Calculated properties

Compound & Symmetry & System & Method & Volume [Å³ per atom] & experiment \\
\hline
rhombohedral Al$_4$Ga$_3$P$_6$Sb & R3m & - & PET-MAD-S 1.6 (machine-learned potential) & 21 & - \\
WTi2Si2C5 & R3m & at 7.5 GPa & r²SCAN & 12 & - \\
Hf3Ti3CoSeS & P-6 & -1.6% biaxial strain in the (0001) plane & r²SCAN & 16 & - \\
hexagonal MoN & P6$_3$/mmc & - & CHGNet 0.3.0 (machine-learned potential) & 10 & MoN (P63mc): volume 10.01 Å³/atom (diffraction) \\
tetragonal Bi$_4$CuPd$_3$Sr$_2$ & P$\bar{4}$m2 & under uniaxial strain of -2.4% in the [100] direction & HISS & 25 & - \\
monoclinic PtNiMg$_4$S$_8$ & C2/m & under uniaxial strain of +0.8% in the [100] direction & PET-OMAD-S (machine-learned potential) & 19 & - \\
hexagonal AlGaZn$_4$O$_7$ & P6$_3$/mmc & - & GGA-PBEsol & 11 & - \\
tetragonal In$_3$Cs & I$\bar{4}$m2 & - & r²SCAN & 36 & volume 34.77 Å³/atom (diffraction) \\
CsCrTe2 & R3m & +1% biaxial strain in the (0001) plane & MACE-MPA-0 (machine-learned potential) & 34 & - \\
hexagonal Na$_3$Ba$_3$Sb$_2$Bi & P$\bar{6}$2m & - & PET-OMat-S (machine-learned potential) & 37 & - \\
C10H10Cl2CdN6O2 & P-1 & - & rVV10 & 11 & - \\
Ti3SbTe6 & R-3 & - & PET-OMat-S (machine-learned potential) & 29 & - \\
W2Co3Ag3 & Amm2 & - & MS1 & 14 & - \\
monoclinic ordered ScSi$_{0.25}$Ge$_{0.75}$ & Cm & Cm ordering & r²SCAN & 19 & - \\
rhombohedral MgLi$_4$P$_2$ & R$\bar{3}$m & - & MACE-MPA-0 (machine-learned potential) & 19 & - \\
tetragonal PdCoY$_2$C & P4/mmm & +1% biaxial strain parallel to (001) & BEEF-vdW & 18 & - \\